PBE+U run on EuCo₂Ga₃ (space group Cmcm, no. 63) finished: unit-cell parameter a = 10.06 angstrom, cell parameter along the b axis = 7.715 angstrom, c = 5.283 angstrom [experimental value: a = 10.126, b = 7.691, c = 5.191 Å (diffraction, on the paper's own axes)]
LDA run on ordered InGa₀.₅Al₀.₅O₃ (space group Cm, no. 8), +1% (001) biaxial strain finished: electron effective mass = 0.23 m_0
GGA-PBE run on ordered In₀.₇₅Ga₀.₂₅P₀.₇₅As₀.₂₅ (space group Pm, no. 6) (remark: doubtful: the gap is so narrow that the bands may be crossed or inverted) finished: theoretical bandgap energy = 0.09 eV
r²SCAN run on cubic perovskite PbSnO3 (space group Pm-3m) finished: enthalpy of formation = -1.58 eV atom⁻¹
LDA run on zirconium trichloride (ZrCl₃) (space group P6₃/mcm, no. 193), +1.6% biaxial (0001) strain at constant perpendicular cell length finished: strain energy = 1.453 meV per atom, average of the two in-plane principal stresses (tension taken as positive) = 0.590 GPa
r²SCAN run on cubic perovskite BTO, [110] axis strained uniaxially by -2.4% (remark: without LO-TO splitting) finished: ω_max(Γ) = 495 cm-1 [experimental value: unstrained BaTiO3 (P4mm): highest zone-centre phonon 515 cm⁻¹ (single crystal, Raman)]
revTPSS run on BaZrPI (space group R3m, no. 160) (remark: doubtful) finished: N(E) within ~0.2 eV of E_F = 0.365 states/eV per atom
GGA-PBEsol run on Mg3BiPAs2 (space group P-6m2), at 1.5 GPa finished: volumetric change = -3.136 %
GGA-PBEsol run on LiAgCl₂ (space group P4/mmm, no. 123) finished: enthalpy of formation = -0.94 eV atom⁻¹
LDA run on ZnO (space group P42/mnm), at 3 GPa finished: lowest optical phonon frequency at Γ (imaginary shown as negative) = -27.45 cm-1
LDA run on TaNbO5 (space group Pmn21), +3% biaxial strain in the (001) plane, other dimensions held finished: electron effective mass = 0.61 m_0
MACE-MPA-0 (machine-learned potential) run on ordered Ge₀.₅Si₀.₅O₂ (space group P6₃, no. 173) finished: cell volume per atom = 17.2 Å³/atom
rev-vdW-DF2 run on boron nitride (BN) (space group Fmm2, no. 42), [010] axis strained uniaxially by -2% finished: strain energy = 0.600 meV per atom, axial stress under uniaxial loading (tensile positive) = -0.812 GPa
LDA run on Mn2CoNi (space group P4/mmm) finished: net magnetic moment μ = 1.98 μB/atom
r²SCAN run on Ti2S2SeTe, sheet (remark: doubtful) finished: work function Φ = 5.04 eV
GGA-PBE run on cubic RbCdCl3 (space group Pm-3m), on the lattice of CsCdCl3 (remark: without LO-TO splitting) finished: ω_max(Γ) = 205 cm-1
HSE06@PBE run on ordered W₀.₅Mo₀.₅O₃ (space group P4mm, no. 99), +1% (001) biaxial strain finished: theoretical minimum direct band gap = 1.801 eV
r²SCAN+SOC run on SnWO₅ (space group Pmc2₁, no. 26) finished: cell volume per atom = 15.8 Å³/atom
r²SCAN run on NbNiAl2 (space group Fm-3m) finished: cell volume per atom = 14.3 Å³/atom
MACE-MPA-0 (machine-learned potential) run on CaCu5-type GdCu₅, +2% (0001) biaxial strain finished: cell volume per atom = 15.7 Å³/atom [experimental value: unstrained GdCu5 (P6/mmm): volume 14.93 Å³/atom (diffraction)]
GGA-PBEsol run on Ce₃HfO₈ (space group C2/m, no. 12) finished: unit-cell parameter a = 12.41 angstrom, cell parameter along the b axis = 3.769 angstrom, c = 6.507 angstrom, density = 8.053 g/cc, mean distance to the closest neighbouring atom = 2.246 angstrom, β (conventional cell) = 99.90 degrees
r²SCAN run on marcasite-type OsAs₂ finished: cell volume per atom = 17.0 Å³/atom [experimental value: volume 16.82 Å³/atom (diffraction)]
GGA-PBE run on ordered CsCl₀.₅Br₀.₅ (space group P4/mmm, no. 123) finished: Hill shear modulus = 6.89 GPa, E_Hill = 17.63 GPa, elastic stiffness c11 = 29.53 GPa, elastic stiffness c12 = 5.16 GPa, elastic stiffness c13 = 5.31 GPa
GGA-PBE run on ordered InP₀.₆₂₅As₀.₃₇₅ (space group Pm, no. 6) finished: cell volume per atom = 27.5 Å³/atom